First-principles data

Within r2SCAN, ilmenite NbNaO3 is found to have a static dielectric constant of 14.1. Measurements on NbNaO3 (Pbcm) find a static permittivity of 600 (single crystal).
Within r2SCAN, Ca4ReN4 (P-1) is found to have a bulk modulus B of 93 GPa.
Within r2SCAN0, YBa31O31N (R3m) is found to have a ΔH_f of -2.70 eV atom⁻¹.
The (103) surface plane of NbNi2Si2 (niobium nickel silicide) (I4/mmm) (no spin) was studied in r2SCAN, where its surface energy per unit area equals 1.81 J/m2.
Within r2SCAN, NdY2Ta3O12 (neodymium yttrium tantalum oxide) (C2/c) is found to have a static dielectric constant of 19.2.
The (100) surface of CrNb2O3 (P4/mmm) was studied in r2SCAN, where its surface energy per unit area equals 1.30 J/m2.
The (0001) surface plane of Re3B4 (rhenium boride) (P63/mmc) was studied in r2SCAN, where its surface energy per unit area equals 3.42 J/m2.
LiTaO2 (lithium tantalum oxide) (Cm) was studied in r2SCANh, where its ΔH_f equals -2.37 eV atom⁻¹.
Within r2SCAN, the (132) surface plane of Ti3Ru6AlSi2 (titanium ruthenium aluminum silicide) (Immm) is found to have a surface energy per unit area of 2.63 J/m2.
UNi4As2 (P42/mnm) was studied in r2SCAN, where its calculated band-gap energy equals 0.00 eV.
CdSmRaPSe2 (Cmcm) was studied in r2SCAN, where its modulus of rigidity equals 28 GPa and its elastic modulus (E) equals 69 GPa.
CaGd5Y2N8 (calcium gadolinium yttrium nitride) (I4/mmm) was studied in r2SCAN, where its calculated band-gap energy equals 0.00 eV.
A neutral missing O atom in Hg2Ta2O7 (mercury tantalum oxide) (Fd-3m) (O-rich) was studied in r2SCAN, where its defect formation enthalpy ΔH_f equals 1.94 eV.
Within r2SCAN+rVV10, ordered Mg0.5Zn0.5BeTe2 (P21) is found to have a net spin moment of 0.00 μB per atom.
Ti3P-type Ta3Ge(110) was studied in r2SCAN, where its surface energy per unit area equals 2.07 J/m2.
Within HSE06, LaTaO4 (lanthanum tantalum oxide) (C2/c) (remark: without LO-TO splitting) is found to have a highest optical phonon frequency at Γ of 815 cm-1. Measurements on LaTaO4 (P21/c) find a highest zone-centre phonon of 832 cm⁻¹ (polycrystal, 97.5% dense, infrared reflectivity fit).